Simulation summary

C2N2Nb3Ti (I4/mmm) by PET-MAD-S 1.6 (machine-learned potential) → volume 10.8 Å³/atom
GeSi (Amm2) by DFT-PBEsol → volume 21.3 Å³/atom
CoCu8Ni3 (P-3m1) by DFT (r2SCAN) → volume 11.1 Å³/atom
NbPt2S3Se3 (P3m1) by r2SCAN+D3(BJ) → volume 20.4 Å³/atom
F6GeLiTl (P312) by r2SCAN+rVV10 → volume 15.0 Å³/atom
Al2Ga2InP5 (Imm2) by PET-OMAD-S (machine-learned potential) → volume 21.2 Å³/atom
nickel diselenide (P-3m1) by rVV10 → volume 19.0 Å³/atom; vs experiment: NiSe2 (Pa-3): volume = 17.65 Å³/atom (diffraction)
Ir2Ti (Cmmm) by DFT-PBEsol → volume 14.3 Å³/atom
CuK4RbSb2 (R-3m) by SevenNet-0+D3(BJ) (machine-learned potential) → volume 34.0 Å³/atom
Br2Cl2Cs2Ge (I4/mmm) by DFT-PBEsol → volume 34.8 Å³/atom
Hf2N2S (Immm), -2.4% uniaxial strain along [010] by DFT-PBEsol → volume 16.2 Å³/atom
Ag3MgPd2 (P6/mmm) by HSEsol → volume 18.2 Å³/atom